DFT results

Calculations on BaCaGaF7 (space group P2/c) with HSE06 yield a computed least direct gap of 8.53 eV. Calculations on CsNdS2 (space group P63/mmc) with r2SCAN+rVV10 (remark: 4f levels left out) yield a computed least direct gap of 2.86 eV. Calculations on CuV5O12 (space group C2) with HSE06 yield a computed least direct gap of 1.17 eV. With HSE06, we obtain for ZnSnSbP (space group Cc) a computed least direct gap of 0.88 eV, a density of 5.21 g/cm³ and an energy above competing phases of 28 meV/atom. With HSE06, we obtain for NaLaTi2O6 (space group R3) a computed least direct gap of 4.00 eV, a computed band gap with spin-orbit coupling of 3.89 eV, a density of 5.12 g/cm³ and an energy above competing phases of 26 meV/atom. With HSE06, we obtain for Li2SrSe2 (space group P-3m1) a computed least direct gap of 4.13 eV and a computed band gap with spin-orbit coupling of 3.67 eV. With HSE06, we obtain for CsSrBr3 (space group Pnma) a computed least direct gap of 5.88 eV. With r2SCANh, we obtain for NdFeO3 (space group Pnma) (remark: 4f levels left out) a computed least direct gap of 3.08 eV and a computed band gap with spin-orbit coupling of 3.07 eV. As measured, NdFeO3 (Pnma) has an optical gap of 2.06 eV (orthorhombic). Calculations on ordered Cd0.75Zn0.25Te (space group I-42m) with HSE06 yield a computed least direct gap of 1.68 eV and a computed band gap with spin-orbit coupling of 1.38 eV. With HSE06, we obtain for HfP2O7 (space group P21/c) a computed least direct gap of 7.12 eV. With HSE06, we obtain for ZnSnF6 (space group R-3) a computed least direct gap of 6.36 eV. With HSE06, we obtain for CdGa4Sb4Se (space group Cm) a computed least direct gap of 0.74 eV, a computed band gap with spin-orbit coupling of 0.57 eV, a density of 5.49 g/cm³ and an energy above competing phases of 28 meV/atom. With HSE06, we obtain for CuPt2Se4 (space group P2/m) a computed least direct gap of 0.79 eV and a computed band gap with spin-orbit coupling of 0.46 eV. With HSE06, we obtain for karrooite (MgTi2O5) a computed least direct gap of 4.53 eV. As measured, MgTi2O5 (Cmcm) has a band gap of 3.6 eV (298 K). With HSE06, we obtain for ordered Mg0.25Hg0.75Te (space group P-43m) a computed least direct gap of 0.77 eV. With HSE06, we obtain for Ge3As2Se6 (space group R-3m) a computed least direct gap of 0.57 eV and a computed band gap with spin-orbit coupling of 0.52 eV. Calculations on OsAl3 (space group P42/mnm) with HSE06 yield a computed least direct gap of 1.43 eV. Calculations on La2W3O12 (space group Pbcn) with r2SCAN yield a computed least direct gap of 5.21 eV and a computed band gap with spin-orbit coupling of 5.15 eV. Calculations on sinoite (Si2ON2) with HSE06 yield a computed least direct gap of 6.68 eV. Calculations on Al2TeSe2 (space group Cc) with HSE06 yield a computed least direct gap of 1.94 eV. With HSE06, we obtain for BaSn2O3 (space group C2/c) a computed least direct gap of 2.22 eV, a density of 5.57 g/cm³ and an energy above competing phases of 65 meV/atom. With HSE06, we obtain for LiGe2N3 (space group Imm2) a computed least direct gap of 3.40 eV, a computed band gap with spin-orbit coupling of 3.22 eV, a density of 4.91 g/cm³ and an energy above competing phases of 34 meV/atom. Experiment gives LiGe2N3 (Cmc21) a band gap of 4.16 eV. With HSE06+D3, we obtain for Bi4As2S3 (space group P-3m1) a computed least direct gap of 0.95 eV, a computed band gap with spin-orbit coupling of 0.00 eV, a density of 7.99 g/cm³ and an energy above competing phases of 69 meV/atom. With HSE06, we obtain for BaCuSiTe3 (space group Pc) a computed least direct gap of 2.36 eV and a computed band gap with spin-orbit coupling of 2.07 eV. Experimentally, BaCuSiTe3 (monoclinic) has a band gap of 1.65 eV. With HSE06, we obtain for Cd3(PO4)2 (space group P21/c) a computed least direct gap of 4.60 eV. Calculations on ordered Sb2Te1.5Se1.5 (space group Cm) with HSE06 yield a computed least direct gap of 0.21 eV. With HSE06+D3, we obtain for AgAl3As2Te2 (space group P-4m2) a computed least direct gap of 1.59 eV, a computed band gap with spin-orbit coupling of 1.40 eV, a density of 4.84 g/cm³ and an energy above competing phases of 30 meV/atom. With HSE06+D3, we obtain for SnO (space group Cmce) a computed least direct gap of 2.35 eV, a computed band gap with spin-orbit coupling of 1.86 eV, a density of 6.68 g/cm³ and an energy above competing phases of 218 meV/atom. In experiments on SnO (P4/nmm), the smallest direct gap is 2.5 eV, the band gap is 0.7 eV and the density is 6.45 g/cm³ (given as specific gravity). With HSE06, we obtain for double perovskite Ba2NiWO6 a computed least direct gap of 4.60 eV and a computed band gap with spin-orbit coupling of 4.42 eV. In the lab, it shows a band gap of 3.2 eV (powder, UV-visible diffuse reflectance). With HSE06, we obtain for K2PdTe2 (space group Immm) a computed least direct gap of 1.92 eV and a computed band gap with spin-orbit coupling of 0.78 eV. With HSE06, we obtain for MgZnB2O5 (space group P-1) a computed least direct gap of 6.42 eV, a density of 3.65 g/cm³ and an energy above competing phases of 36 meV/atom. Calculations on alpha-PbO with HSE06 yield a computed least direct gap of 3.23 eV. As measured, PbO (P4/nmm) has a smallest direct gap of 2.84 eV (300 K, optical absorption).